Simulation summary

Mg2NiN2 (C2/m), +3% biaxial strain in the (001) plane
functional: PET-MAD-S 1.6 (machine-learned potential)
atomic volume: 12.3 Å^3/atom

Sn5S2Se2Te (R3m), -1.2% biaxial strain in the (10-10) plane
functional: HSE03
remark: doubtful: the cell's symmetry or starting geometry may have kept it from a lower structure
atomic volume: 27.0 Å^3/atom

Se (C2/m)
functional: BEEF-vdW
atomic volume: 36.2 Å^3/atom
lab value: Se (P21/c): volume = 30.13 Å³/atom (diffraction)

Al2SiTi3Zr3 (#189)
functional: GGA-PBEsol
atomic volume: 18.2 Å^3/atom

CNiRh2Zn (#123)
functional: MS1
atomic volume: 11.9 Å^3/atom

AlAsN3Sb3 (#6)
functional: r²SCAN
atomic volume: 19.0 Å^3/atom

AuCl4Li3 (#160)
functional: r²SCAN
atomic volume: 21.5 Å^3/atom

CuHfIr2 (#123)
functional: MACE-MPA-0 (machine-learned potential)
atomic volume: 15.0 Å^3/atom

Ir3Mg (#44)
functional: PET-OMat-S (machine-learned potential)
atomic volume: 14.7 Å^3/atom

ScZnGaIn (Pmmm)
functional: r²SCAN
atomic volume: 18.4 Å^3/atom

AsBaGaRh2 (#107)
functional: GGA-PBEsol
atomic volume: 20.4 Å^3/atom

CdPd2Pt2 (#71)
functional: HSE06
atomic volume: 15.8 Å^3/atom

CdPb3Sn2Te6 (#38)
functional: r²SCAN
atomic volume: 33.1 Å^3/atom

Rb2VMnF6 (Fm-3m)
functional: LAK
atomic volume: 15.0 Å^3/atom

AsSe3S2F (P1)
functional: rVV10
atomic volume: 24.8 Å^3/atom

Ba4OP2 (#64), -1% (001) biaxial strain
functional: r²SCAN
atomic volume: 31.6 Å^3/atom

Ac2ClNO (#119)
functional: r²SCAN
atomic volume: 24.2 Å^3/atom

ordered Sn0.125Si0.875 (#38)
functional: LDA
atomic volume: 21.2 Å^3/atom

silver (Ag), +1.6% uniaxial deformation along [111]
functional: AM05
atomic volume: 16.8 Å^3/atom
lab value: unstrained Ag (Fm-3m): volume = 17.05 Å³/atom (293 K, diffraction)

LiSrBi (P4/nmm)
functional: PET-OMat-S (machine-learned potential)
atomic volume: 29.8 Å^3/atom

bismuth sodium titanate (NaBiTi2O6) (#12)
functional: GGA-PBEsol
atomic volume: 15.2 Å^3/atom

Pt3Rh (#139)
functional: vdW-DF2
atomic volume: 16.9 Å^3/atom

I4MgRb2 (#139)
functional: LAK
atomic volume: 44.2 Å^3/atom

ringwoodite (magnesium orthosilicate)
functional: LDA
atomic volume: 9.1 Å^3/atom
lab value: volume = 9.36 Å³/atom (diffraction)